Task: estimate the DFT-LDA result for a (20-21)-oriented In1 N1 Ti2 surface (P63/mmc).
Answer: surface energy 1.9 J m-2

In experiments on SrGe4O9 (P321), the volume is 12.60 Å³/atom (293 K, diffraction).
Q: What does HSEsol give for SrGe4O9 (P321)?
A: The mean atomic volume is 12 Å³ per atom.

Q: What does r2SCAN meta-GGA give for O64 Sb1 Sc31 Sr16 (Cm)?
A: The magnetization M is 0.0 Bohr magnetons per atom.

Q: What does r2SCAN+U give for LaMn3Cr4O12 (Im-3)?
A: The shear modulus is 114 GPa and the E is 290 GPa.

Task: estimate the r2SCAN meta-GGA result for Ba4 Cd3 Li2 P6 (Cmcm).
Answer: density ρ 4.77 g/cm³, decomposition energy (negative if stable) -25 meV atom⁻¹ and atomization energy per atom 3.29 eV/atom

Q: What does r2SCAN+rVV10 give for Fe2(CH4N2S)2(NO)4(S2O3) (P-1)?
A: The magnetization M is 0.0 Bohr magnetons per atom.

Task: estimate the r2SCAN meta-GGA result for a (211)-oriented Ge3 Ta4 V1 surface (I4/mcm).
Answer: surface energy 2.1 J m-2

Task: estimate the r2SCAN meta-GGA result for a (001)-oriented Al8 Ca8 O19 surface (Cm) (remark: perhaps lowered by a distortion).
Answer: surface energy 1.5 J m-2

Q: What does r2SCAN meta-GGA give for Ga1 La1 O5 Sr2 (Fmmm)?
A: The shear modulus is 60 GPa and the E is 152 GPa.

Task: estimate the HSE06 hybrid DFT result for As4 Si2 Sr3 (C2/c).
Answer: formation energy -0.9 eV/atom

Task: estimate the r2SCAN meta-GGA result for a (001)-oriented Co2 Ge4 Tb3 surface (C2/m).
Answer: surface energy 1.2 J m-2

Task: estimate the a Pourbaix diagram (r2SCAN, with tabulated energies of ions and oxides) result for La3GaO6 (Cmc21) (pH: 7).
Answer: thermodynamic driving force for aqueous decomposition at pH 7 and a potential of 1.23 V 0.26 eV/atom, mole fraction of constituent elements other than O and H leached or evolved as gas at 1.23 V, pH 7 75 % and volume of oxygen-bearing solid decomposition products relative to the original volume at 1.23 V and pH 7 0.2

Experiment gives AgInW2O8 (P2/c) a band gap of 3.12 eV (nanostructure, UV-vis diffuse reflectance).
Task: estimate the HSE06 hybrid DFT result for AgInW2O8 (P2/c).
Answer: theoretical minimum direct band gap 3.52 eV and theoretical electronic band gap Eg with SOC included 3.36 eV

Task: estimate the r2SCAN meta-GGA result for Cu1 Ga2 Gd1 (Cmcm).
Answer: surface energy γ of the lowest-energy face in its most stable termination 1.05 J m-2 and WF of the most easily formed facet in its most stable termination 4.32 eV

Q: What does r2SCAN meta-GGA give for Ni1 Ta16 W16 (R-3m) (spin-paired calculation)?
A: The density ρ is 17.68 g/cm³, the atomization energy per atom is 7.76 eV/atom and the density of states at the Fermi level is 0.724 per eV per atom.

Q: What does HSE06 hybrid DFT give for 2H-YCuO2 (P63/mmc)?
A: The mean atomic volume is 15 Å³ per atom.

Task: estimate the GGA-PBEsol result for C2 Hf1 Ti1 (R-3m).
Answer: bulk modulus B0 254 GPa

Q: What does r2SCAN meta-GGA give for Y3Au4Al7 (Immm)?
A: The density ρ is 7.66 g/cm³, the decomposition energy (negative if stable) is 54 meV atom⁻¹, the atomization energy per atom is 4.35 eV/atom and the density of states at the Fermi level is 0.31 per eV per atom.

Task: estimate the r2SCAN+rVV10 result for In1 O6 Sb3 (R-3).
Answer: bulk modulus B0 65 GPa

Task: estimate the r2SCAN meta-GGA result for Er2 In1 Pd3 (P-3m1).
Answer: bulk modulus B0 111 GPa

Task: estimate the GW (G₀W₀@r2SCAN) result for Ba1 N2 Ti1 (P4/nmm) (start: r²SCAN).
Answer: theoretical bandgap 1.9 eV

Q: What does r2SCAN+rVV10, harmonic give for Al5Se8 (F-43m)?
A: The minimum optical phonon frequency at q = 0 (r2SCAN, imaginary given as negative) is 83 1/cm, the r2SCAN maximum zone-center phonon frequency without the nonanalytic correction is 350 1/cm, the softest cell-doubling zone-boundary phonon in r2SCAN (imaginary frequencies given as negative) is 45 1/cm, the max. imag. phonon freq. (r2SCAN, listed as negative, 0 if none) is 0 1/cm, the maximum phonon frequency (r2SCAN) is 370 1/cm and the average phonon frequency (r2SCAN) is 186 1/cm.

Q: What does r2SCAN meta-GGA give for Cu2MnTe2 (F-43m)?
A: The magnetization M is 0.0 Bohr magnetons per atom.

Task: estimate the r2SCAN meta-GGA result for Co2 Sn3 Te3 (R-3).
Answer: shear modulus 56 GPa and E 136 GPa

Q: What does r2SCAN meta-GGA give for a dilute Se impurity in Co1 Ni7 Si8 (P-1)?
A: The solution energy of Se on the Si site is 1.07 eV, the enthalpy of solution of Se substituting for Si at the solubility limit is 1.68 eV and the volume change per Se atom substituting for Si is 5.4 Å³.

Experiment gives Cu2CdGeSe4 (I-42m) a band gap of 1.29 eV (α, stannite type) and a band gap of 1.2 eV (tetragonal stannite, single crystal, 300 K, optical absorption).
Task: estimate the r2SCAN+rVV10 result for tetragonal copper cadmium germanium selenide.
Answer: theoretical minimum direct band gap 0.17 eV and theoretical electronic band gap Eg with SOC included 0.12 eV

Q: What does r2SCAN meta-GGA give for phosphorus at an interstitial site in Ni3 Si4 (R-3m)?
A: The P-induced change in net cell magnetic moment (one atom added) is 0.00 μB.

Task: estimate the r2SCAN meta-GGA result for B1 Ti6 (P-31m).
Answer: magnetization M 0.0 Bohr magnetons per atom

Q: What does r2SCAN+rVV10 give for As1 N3 Si1 (P21)?
A: The theoretical bandgap is 3.7 eV.

Task: estimate the r2SCAN meta-GGA result for Cu2 K1 Nb1 S4 (Ama2).
Answer: mean atomic volume 24 Å³ per atom

Task: estimate the r2SCAN meta-GGA result for Nb1 O4 Tl3 (Imm2).
Answer: shear modulus 12 GPa and E 31 GPa

Q: What does r2SCAN meta-GGA give for a (21-1)-oriented Hf1 O1 Zr4 surface (C2/c)?
A: The workfunction is 3.3 eV.